{"formula": "chalcopyrite AISe", "measured": "density 5.81 g/cm³ (chalcopyrite, X-ray), cohesive energy 3.122 eV per atom (mass spectrometry)", "xc": "r2SCAN+rVV10", "density [g/cm³]": 5.71, "energy above competing phases [meV/atom]": -19, "cohesive energy [eV/atom]": 3.29}
{"formula": "tetragonal CuHg2BSe4", "sg": "No. 82", "xc": "HSE", "complexity factor of the holes in HSE06": 0.6, "hole mass in HSE06, in the lightest direction [mₑ]": 0.62, "hole mass in HSE06, in the heaviest direction [mₑ]": 0.70, "least vertical distance from the holes' band to the next, near its edge, in HSE06 [eV]": 0.08, "assured complexity factor of the holes in HSE06": 0.6, "assured density-of-states mass of the holes in HSE06 [mₑ]": 0.45}
{"formula": "orthorhombic RhPt2 (015) surface", "sg": "No. 71", "xc": "r²SCAN", "work function [eV]": 5.2}
{"formula": "wurtzite-derived zinc titanium nitride", "case": "start: r²SCAN", "xc": "G₀W₀@r2SCAN", "least direct gap by G0W0 from r2SCAN [eV]": 4.03, "excess of the least direct gap over the band gap by G0W0 from r2SCAN [eV]": 0.42}
{"formula": "orthorhombic Fe2Pd6Cu", "sg": "No. 69", "xc": "r²SCAN", "volume [Å³ per atom]": 14}
{"formula": "bcc vanadium metal", "measured": "density 6.09 g/cm³ (bcc, 293 K)", "xc": "GGA-PBEsol", "density [g/cm³]": 6.53, "energy above competing phases [meV/atom]": 0, "states at Fermi level [per eV per atom]": 1.71}
{"formula": "Zn3TeSe2", "sg": "Cc", "xc": "r²SCAN", "density [g/cm³]": 5.42, "energy above competing phases [meV/atom]": 15, "cohesive energy [eV/atom]": 2.69}
{"formula": "OsSe2", "sg": "Pnnm", "case": "interstitial H", "xc": "the study of a defect (r2SCAN, against HSE06's band edges)", "defect's formation energy in mid-gap, under the growth that favours it [eV]": 1.42}
{"formula": "tetragonal Mg3BeSe4", "sg": "No. 121", "xc": "r2SCAN+rVV10", "shear modulus [GPa]": 23, "Young's modulus [GPa]": 60}
{"formula": "orthorhombic ScTe2 (301) surface", "sg": "No. 62", "xc": "r2SCAN+rVV10", "surface energy [J/m²]": 0.4}
{"formula": "Mo2Ga2C", "sg": "P63/mmc", "case": "(0001) surface", "xc": "r²SCAN", "work function [eV]": 4.6}
{"formula": "YHf4N", "sg": "C2/c", "xc": "r²SCAN", "volume [Å³ per atom]": 20}
{"formula": "monoclinic Sr3MgZr4(AsO4)8 (010) surface", "sg": "No. 8", "xc": "r²SCAN", "remark": "perhaps lowered by a distortion", "surface energy [J/m²]": 1.0}
{"formula": "triclinic tristrontium aluminate (Sr3Al2O6)", "sg": "No. 1", "case": "(011) surface plane", "xc": "r²SCAN", "surface energy [J/m²]": 1.0}
{"formula": "Sm2InTe", "sg": "Cmcm", "xc": "r2SCAN+rVV10", "energy of the cheapest swap of two unlike atoms [eV]": 0.86}
{"formula": "orthorhombic Y3Mg2Pd3 (131) surface", "sg": "No. 63", "xc": "r²SCAN", "surface energy [J/m²]": 1.1}
{"formula": "cubic AlZr4Se8", "sg": "No. 216", "xc": "r²SCAN", "shear modulus [GPa]": 27, "Young's modulus [GPa]": 71}
{"formula": "V5Al2C3", "sg": "R-3m", "case": "compare: mixture", "xc": "PBEsol against the same mixture relaxed again", "energy in PBEsol above the mixture of its competing phases [meV per atom]": 2}
{"formula": "monoclinic CuTaO3", "sg": "No. 12", "xc": "r2SCAN+U", "elongation of the equilibrium shape": 1.12, "flatness of the equilibrium shape": 1.06, "share of the equilibrium shape on its main form of face [%]": 34, "mean surface energy of the equilibrium shape [J/m²]": 0.78, "formation energy of a 5 nm particle [eV per atom]": -2.293, "sphericity of the equilibrium shape": 0.907}
{"formula": "cubic V6CoPd (321) surface", "sg": "No. 200", "xc": "r²SCAN", "surface energy [J/m²]": 2.7}
{"formula": "U3HfN4", "sg": "P2/c", "xc": "r²SCAN", "volume [Å³ per atom]": 14}
{"formula": "triclinic Ca2Mo3O8", "sg": "No. 2", "xc": "r2SCAN+U", "density [g/cm³]": 4.72, "energy above competing phases [meV/atom]": 46}
{"formula": "orthorhombic Ru2Si", "sg": "No. 62", "xc": "r²SCAN", "bulk modulus [GPa]": 281}
{"formula": "monoclinic Fe4Ti2O9", "sg": "No. 15", "xc": "r2SCAN+U", "calculated band gap [eV]": 1.5}
{"formula": "M'-yttrium orthotantalate", "measured": "band gap 5.1 eV (powder, absorption edge and luminescence excitation)", "xc": "HSE", "calculated band gap [eV]": 5.7}
{"formula": "orthorhombic MgCd2S3 (100) surface", "sg": "No. 36", "xc": "DD-RSH-CAM, as a correction to r2SCAN", "electron affinity by DD-RSH-CAM [eV]": 3.85, "ionisation energy by DD-RSH-CAM at the most stable face [eV]": 7.53}
{"formula": "NbRe", "sg": "Cmmm", "case": "dilute Rh solute", "xc": "r²SCAN", "heat of solution of Rh [eV]": 0.28, "heat of solution of Rh at saturation [eV]": 0.91, "change of volume by one atom of Rh [Å³]": -0.5}
{"formula": "orthorhombic CuGePS", "sg": "No. 31", "xc": "r²SCAN", "density [g/cm³]": 4.42, "energy above competing phases [meV/atom]": 10, "cohesive energy [eV/atom]": 3.81}
{"formula": "trigonal PdIn36Te17Se18", "sg": "No. 156", "xc": "r2SCAN+rVV10", "density [g/cm³]": 5.66, "energy above competing phases [meV/atom]": 43, "cohesive energy [eV/atom]": 3.16}
{"formula": "HfZrO4", "sg": "P21/c", "case": "Mn on Hf's site", "xc": "r2SCAN, against HSE06's band edges", "defect's donor level, below the conduction-band bottom [eV]": 5.30, "defect's acceptor level, above the valence-band top [eV]": 2.36, "defect's deepest level, from the nearer band edge [eV]": 2.42}
{"formula": "tetragonal Ga32SiBi16P15", "sg": "No. 81", "case": "spin polarization neglected", "xc": "r2SCAN+rVV10", "energy of formation [eV per atom]": -0.2}
{"formula": "Sc3GaO6", "sg": "Ia-3", "case": "(111) surface", "xc": "band alignment in G0W0 (on r2SCAN's bands)", "ionisation energy by G0W0 [eV]": 8.00, "electron affinity by G0W0 at the most stable face [eV]": 3.00}